First-principles data

* MoNbVSi6 in P2, monoclinic: SevenNet-l3i5 (machine-learned potential) shear modulus (Hill average) 64.44 GPa, Young's modulus (Hill average) 173.3 GPa
* ordered Si0.875Ge0.125 in P-43m, cubic: GFN1-xTB (tight binding) shear modulus (Hill average) 44.71 GPa, Young's modulus (Hill average) 113.5 GPa, elastic constant C11 125.9 GPa, elastic constant C12 60.01 GPa, elastic constant C44 54.85 GPa
* rock-salt InN in Fm-3m: DFT-LDA shear modulus (Hill average) 110.8 GPa, Young's modulus (Hill average) 279.2 GPa, elastic constant C11 309.5 GPa, elastic constant C12 136.1 GPa, elastic constant C44 130.5 GPa
* Li3Ti2SbO6 in C2/m, monoclinic: MACE-MPA-0 (machine-learned potential) (remark: doubtful: it relaxed to a cell whose proportions differ from the given one's by over 8%) shear modulus (Hill average) 37.99 GPa, Young's modulus (Hill average) 102.8 GPa, Poisson's ratio (Hill average) 0.353, longitudinal speed of sound in a polycrystal 6.106 km/s, transverse speed of sound in a polycrystal 2.910 km/s, elastic Debye temperature 447.7 K
* CuFeZr2O6 in R3, rhombohedral: rigid-ion Morse (force field) shear modulus (Hill average) 73.16 GPa, Young's modulus (Hill average) 188.7 GPa, elastic constant C11 291.2 GPa, elastic constant C12 110.8 GPa, elastic constant C13 86.38 GPa, elastic constant C33 217.1 GPa
* TiCrC in R3m: MACE-MPA-0 (machine-learned potential) shear modulus (Hill average) 54.58 GPa, Young's modulus (Hill average) 147.2 GPa, elastic constant C11 310.4 GPa, elastic constant C12 123.5 GPa, elastic constant C13 128.5 GPa, elastic constant C33 159.7 GPa
* Ni3Cu4 in I4/mmm, tetragonal: MACE-MPA-0 (machine-learned potential) shear modulus (Hill average) 62.28 GPa, Young's modulus (Hill average) 164.8 GPa, elastic constant C11 271.4 GPa, elastic constant C12 56.84 GPa, elastic constant C13 133.2 GPa, elastic constant C33 209.6 GPa
* WCo4Ni3 in P-4m2, tetragonal: PET-OMat-S (machine-learned potential) shear modulus (Hill average) 100.9 GPa, Young's modulus (Hill average) 260.4 GPa, elastic constant C11 288.5 GPa, elastic constant C12 163.1 GPa, elastic constant C13 167.3 GPa, elastic constant C33 291.1 GPa
* ordered Sc0.6Al0.4N in C2/m, monoclinic: MACE-MPA-0 (machine-learned potential) shear modulus (Hill average) 138.0 GPa, Young's modulus (Hill average) 341.4 GPa
* Nb2W3C2N3 in P-6m2, hexagonal: MACE-MPA-0 (machine-learned potential) shear modulus (Hill average) 113.0 GPa, Young's modulus (Hill average) 303.8 GPa, elastic constant C11 506.4 GPa, elastic constant C12 254.8 GPa, elastic constant C13 198.4 GPa, elastic constant C33 606.4 GPa
* TiNbCN in P4/mmm, tetragonal: PET-OMAD-S (machine-learned potential) shear modulus (Hill average) 155.6 GPa, Young's modulus (Hill average) 392.6 GPa, elastic constant C11 477.1 GPa, elastic constant C12 234.9 GPa, elastic constant C13 113.2 GPa, elastic constant C33 599.4 GPa [lab value: TiNbCN (alloy, Fm-3m): Young's modulus 460 GPa (sound velocity)]
* ordered Zr0.6Hf0.4O2 in C2/m, monoclinic: MACE-MPA-0 (machine-learned potential) shear modulus (Hill average) 90.35 GPa, Young's modulus (Hill average) 240.4 GPa, Poisson's ratio (Hill average) 0.331, longitudinal speed of sound in a polycrystal 6.765 km/s, transverse speed of sound in a polycrystal 3.403 km/s, elastic Debye temperature 507.5 K
* ordered Si0.5Ge0.5 in P-6m2, hexagonal: RPBE shear modulus (Hill average) 52.37 GPa, Young's modulus (Hill average) 125.8 GPa, elastic constant C11 145.6 GPa, elastic constant C12 39.25 GPa, elastic constant C13 24.54 GPa
* silicon nitride in I-43d, cubic, on the lattice of Ge3N4: PET-OMat-S+D3(BJ) (machine-learned potential) shear modulus (Hill average) 137.6 GPa, Young's modulus (Hill average) 296.7 GPa, elastic constant C11 255.5 GPa, elastic constant C12 48.12 GPa, elastic constant C44 166.2 GPa [lab value: unstrained Si3N4 (phase not stated): Young's modulus 310 GPa (bulk); unstrained Si3N4 (β, P63/m): shear modulus 126 GPa (ceramic, isotropic polycrystal)]
* cubic SZO in Pm-3m, cubic: GGA-PBE shear modulus (Hill average) 89.79 GPa, Young's modulus (Hill average) 225.4 GPa, elastic constant C11 313.2 GPa, elastic constant C12 73.35 GPa, elastic constant C44 73.88 GPa [lab value: SrZrO3 (perovskite, Pnma): Young's modulus 170 GPa]
* ScBiMn2O6 in R3, rhombohedral: SevenNet-l3i5 (machine-learned potential) shear modulus (Hill average) 44.64 GPa, Young's modulus (Hill average) 118.8 GPa, elastic constant C11 198.9 GPa, elastic constant C12 111.4 GPa, elastic constant C13 78.79 GPa, elastic constant C33 146.1 GPa
* Co3Pt2Pd3 in P4mm: EAM (force field) shear modulus (Hill average) 64.08 GPa, Young's modulus (Hill average) 175.8 GPa, elastic constant C11 292.2 GPa, elastic constant C12 203.5 GPa, elastic constant C13 203.6 GPa, elastic constant C33 254.1 GPa
* GeC3 in P-4m2: GFN1-xTB (tight binding) shear modulus (Hill average) 201.1 GPa, Young's modulus (Hill average) 490.5 GPa, elastic constant C11 553.7 GPa, elastic constant C12 100.9 GPa, elastic constant C13 185.5 GPa
* ScVC2 in R-3m, rhombohedral: PET-MAD-S 1.6 (machine-learned potential) shear modulus (Hill average) 169.8 GPa, Young's modulus (Hill average) 407.1 GPa, elastic constant C11 431.1 GPa, elastic constant C12 114.5 GPa, elastic constant C13 113.8 GPa, elastic constant C33 481.9 GPa
* Ti3Mo2Cu5 in P3m1, trigonal: EAM (force field) shear modulus (Hill average) 30.74 GPa, Young's modulus (Hill average) 84.15 GPa, elastic constant C11 138.2 GPa, elastic constant C12 98.28 GPa, elastic constant C13 73.11 GPa, elastic constant C33 198.6 GPa
* ordered Hf0.2Ti0.8N in R-3m, rhombohedral: PET-OMAD-S (machine-learned potential) shear modulus (Hill average) 158.8 GPa, Young's modulus (Hill average) 396.5 GPa, elastic constant C11 456.9 GPa, elastic constant C12 134.1 GPa, elastic constant C13 190.3 GPa, elastic constant C33 426.8 GPa [lab value: Hf0.2Ti0.8N (alloy, Fm-3m): Young's modulus 447 GPa (film, Berkovich nanoindentation)]
* PdNiAg2Sn4 in P-3m1, trigonal: SevenNet-l3i5 (machine-learned potential) shear modulus (Hill average) 16.28 GPa, Young's modulus (Hill average) 45.36 GPa, elastic constant C11 86.88 GPa, elastic constant C12 69.26 GPa, elastic constant C13 53.79 GPa, elastic constant C33 108.7 GPa
* Na2PbGeS4 in C2/m, monoclinic: PET-OMat-S (machine-learned potential) shear modulus (Hill average) 19.12 GPa, Young's modulus (Hill average) 45.34 GPa, Poisson's ratio (Hill average) 0.186, longitudinal speed of sound in a polycrystal 3.439 km/s, transverse speed of sound in a polycrystal 2.136 km/s, elastic Debye temperature 248.3 K
* Mg3Zn3S5Se in P3m1, trigonal: PET-OMAD-S (machine-learned potential) shear modulus (Hill average) 41.20 GPa, Young's modulus (Hill average) 106.0 GPa, elastic constant C11 138.8 GPa, elastic constant C12 59.14 GPa, elastic constant C13 49.45 GPa, elastic constant C33 150.0 GPa
* CaAlSiH in P3m1, trigonal: rVV10 shear modulus (Hill average) 38.21 GPa, Young's modulus (Hill average) 92.75 GPa, elastic constant C11 145.4 GPa, elastic constant C12 47.19 GPa, elastic constant C13 22.33 GPa
* hexagonal zinc(II) selenide: GGA-PBE shear modulus (Hill average) 26.68 GPa, Young's modulus (Hill average) 69.23 GPa, elastic constant C11 94.61 GPa, elastic constant C12 42.37 GPa, elastic constant C13 31.33 GPa [lab value: ZnSe (F-43m): shear modulus 28.5 GPa (polycrystal), Young's modulus 67 GPa (polycrystal, standard CVD)]
* NiCu2Al3 in P-3m1, trigonal: MACE-MPA-0 (machine-learned potential) shear modulus (Hill average) 42.28 GPa, Young's modulus (Hill average) 115.4 GPa, elastic constant C11 232.2 GPa, elastic constant C12 109.6 GPa, elastic constant C13 84.71 GPa, elastic constant C33 259.8 GPa
* InGa2Sb3 in P6_3mc, hexagonal: GGA-PBE shear modulus (Hill average) 23.03 GPa, Young's modulus (Hill average) 58.20 GPa, elastic constant C11 72.84 GPa, elastic constant C12 27.72 GPa, elastic constant C13 19.80 GPa, elastic constant C33 89.31 GPa
* ThPt3 in Pm-3m, cubic: SevenNet-0 (machine-learned potential) shear modulus (Hill average) 37.64 GPa, Young's modulus (Hill average) 105.4 GPa, elastic constant C11 226.6 GPa, elastic constant C12 150.0 GPa, elastic constant C44 37.20 GPa, Poisson's ratio (Hill average) 0.400
* face-centered cubic molybdenum: EAM (force field) (remark: doubtful: the cell is unstable against strain in DFT) shear modulus (Hill average) 53.42 GPa, Young's modulus (Hill average) 141.5 GPa, elastic constant C11 174.9 GPa, elastic constant C12 113.9 GPa, elastic constant C44 77.72 GPa, Poisson's ratio (Hill average) 0.324 [lab value: Mo (Im-3m): shear modulus 122.9 GPa (300 K, Hill average from single-crystal stiffnesses), Poisson's ratio 0.293 (fiber); Mo (bcc, Im-3m): Young's modulus 324 GPa (298 K)]
* hexagonal-diamond germanium in P6_3/mmc, hexagonal: GFN1-xTB (tight binding) shear modulus (Hill average) 31.62 GPa, Young's modulus (Hill average) 82.42 GPa, elastic constant C11 116.0 GPa, elastic constant C12 53.89 GPa, elastic constant C13 40.05 GPa, elastic constant C33 128.8 GPa [lab value: Ge (Fd-3m): shear modulus 52 GPa (300 K, sqrt(C44(C11-C12)/2) from single-crystal constants), Young's modulus 132 GPa]
* PtRuGeSi in Pmc2_1, orthorhombic: MACE-MPA-0 (machine-learned potential) shear modulus (Hill average) 65.84 GPa, Young's modulus (Hill average) 173.9 GPa